{"formula": "CsPbCl2Br", "sg": "P4/mmm", "xc": "GGA-PBEsol", "lattice constant a [angstrom]": 5.617, "c [angstrom]": 5.902, "crystal density [g cm⁻³]": 4.377, "mean nearest-neighbor separation [angstrom]": 3.070, "smallest first-neighbour distance of bromine [angstrom]": 2.951, "longest Br bond length in the first coordination shell [angstrom]": 2.951}
{"formula": "CuI", "sg": "P4/nmm", "case": "-1% uniaxial strain along [110]", "xc": "PBE0", "calculated lowest direct bandgap [eV]": 3.459, "experiment": "unstrained CuI (F-43m): band gap 2.95 eV (298 K)"}
{"formula": "Ba3 O9 Ti2 Zr1", "sg": "Amm2, #38", "case": "+2% biaxial strain in the (001) plane, other dimensions held", "xc": "r²SCAN", "calculated electronic band gap [eV]": 2.58}
{"formula": "S1 Se1 Sn1", "sg": "P3m1, #156", "xc": "PBE0@PBE", "calculated lowest direct bandgap [eV]": 2.297}
{"formula": "ordered Ge₀.₂₅Si₀.₇₅", "sg": "Fmm2, #42", "case": "+2% biaxial strain in the (100) plane, other dimensions held", "xc": "GFN1-xTB (tight binding)", "E_strained − E_unstrained [meV per atom]": 9.179, "avg. in-plane stress (+ = tension) [GPa]": 2.932}
{"formula": "C4 Ta1 Ti5", "sg": "P3m1, #156", "xc": "GGA-PBE", "net magnetization [μ_B/atom]": 0.07}
{"formula": "barium carbonate", "sg": "R3m, #160", "xc": "MACE-MPA-0 (machine-learned potential)", "volume [Å^3/atom]": 16.1, "experiment": "BaCO3 (Pnma): volume 15.23 Å³/atom (298 K, diffraction)"}
{"formula": "Fe6 Ga6 Hf1", "sg": "Immm, #71", "case": "+3% biaxial strain in the (001) plane", "xc": "LDA", "volume [Å^3/atom]": 13.2}